Computed values

monoclinic titanium orthosilicate (TiSiO4) in P2, monoclinic, +3% uniaxial deformation along [001] / PBEsol+U / calculated Eg^dir: 4.220 eV
tetragonal Ba2ZrTiO6 in P4/mmm, tetragonal, +0.8% uniaxial deformation along [110] / r2SCAN meta-GGA / calculated Eg^dir: 2.382 eV
orthorhombic GeSi2O6 in C222, orthorhombic / WC / calculated Eg^dir: 4.466 eV
rhombohedral barium metatitanate in R3m, rhombohedral, (0001) in-plane biaxial strain of -0.8% / GW (G0W0@PBE) / calculated Eg^dir: 4.559 eV; vs measured: unstrained BaTiO3 (P4mm): smallest direct gap 3.05 eV (298 K, optical absorption)
Mo4S5Se3 in P3m1, +2% biaxial strain in the (0001) plane, other dimensions held / PBE+D3(BJ) / calculated Eg^dir: 0.549 eV
trigonal CdZn3O4 in P3m1, trigonal / GW (G0W0@PBEsol) / calculated Eg^dir: 0.945 eV; vs measured: CdZn3O4 (alloy, P63mc): band gap 2.46 eV (film, near-band-edge luminescence)
tetragonal Pb2SnTiO6 in P4mm, tetragonal, +2.4% uniaxial deformation along [110] / PBE0 / calculated Eg^dir: 3.963 eV
monoclinic Cd2Sn2S3Se in Pm, monoclinic, in the Pb2Sn2S3Se lattice / rev-vdW-DF2 / calculated Eg^dir: 0.620 eV
cubic perovskite caesium lead fluoride, (001) in-plane biaxial strain of +0.75% / HSE06@PBE / calculated Eg^dir: 3.697 eV
orthorhombic hafnium(IV) silicate (HfSiO4) in Cmmm, orthorhombic, in the TiSiO4 lattice / rSCAN / calculated Eg^dir: 2.338 eV
InAlN2 in Pna21 / r2SCAN meta-GGA / calculated Eg^dir: 2.070 eV; vs measured: Al0.5In0.5N (alloy, wurtzite, P63mc): optical gap 2.56 eV (film, sputtered on sapphire, degenerate n-type 10^20-10^21 cm-3, Burstein-Moss shifted)
rock-salt sodium bromide / r²SCAN+D3(BJ)-ATM / calculated Eg^dir: 5.062 eV; vs measured: band gap 7.5 eV (NaCl structure, approximate value)
titanium(IV) oxide(B) in C2/m, monoclinic / GGA-PBEsol / calculated Eg^dir: 2.889 eV; vs measured: TiO2 (anatase, I41/amd): smallest direct gap 3.5 eV
rhombohedral Cs2CdSe2O6 in R-3m, rhombohedral / revTPSS / calculated Eg^dir: 4.062 eV
tetragonal Cd2ZnS3 in I-4m2, tetragonal, +2% uniaxial deformation along [100] / DFT-LDA / calculated Eg^dir: 0.979 eV
trigonal AlGaSb2 in P3m1, trigonal / optB88-vdW (remark: doubtful: the gap is so narrow that the bands may be crossed or inverted) / calculated Eg^dir: 0.015 eV
monoclinic LaScAl2O6 in P21/c, monoclinic, in the LuScAl2O6 lattice / PBEsol0 / calculated Eg^dir: 5.951 eV
diamond-cubic germanium in Fd-3m, cubic / r²SCAN+rVV10 / calculated Eg^dir: 0.395 eV
monoclinic In5AlP6 in Cm, monoclinic, -1.5% uniaxial deformation along [001] / RPBE / calculated Eg^dir: 1.109 eV
monoclinic B6N3AsP2 in Cm, monoclinic, (001) in-plane biaxial strain of +1% / GFN1-xTB (tight binding) / calculated Eg^dir: 1.500 eV
trigonal GaY2BN4 in P3m1, trigonal / PBE0@PBE / calculated Eg^dir: 2.722 eV
HfSSe in P2/m, +3% biaxial strain in the (100) plane / GW (G0W0@LDA) / calculated Eg^dir: 1.376 eV
monoclinic MgZn3S2Se2 in Pm, monoclinic, +1.2% [001]/[100] shear strain / HSE06+D3(BJ) / calculated Eg^dir: 2.711 eV
orthorhombic InGaPAs in Pmm2, orthorhombic / HSE06+SOC / calculated Eg^dir: 1.103 eV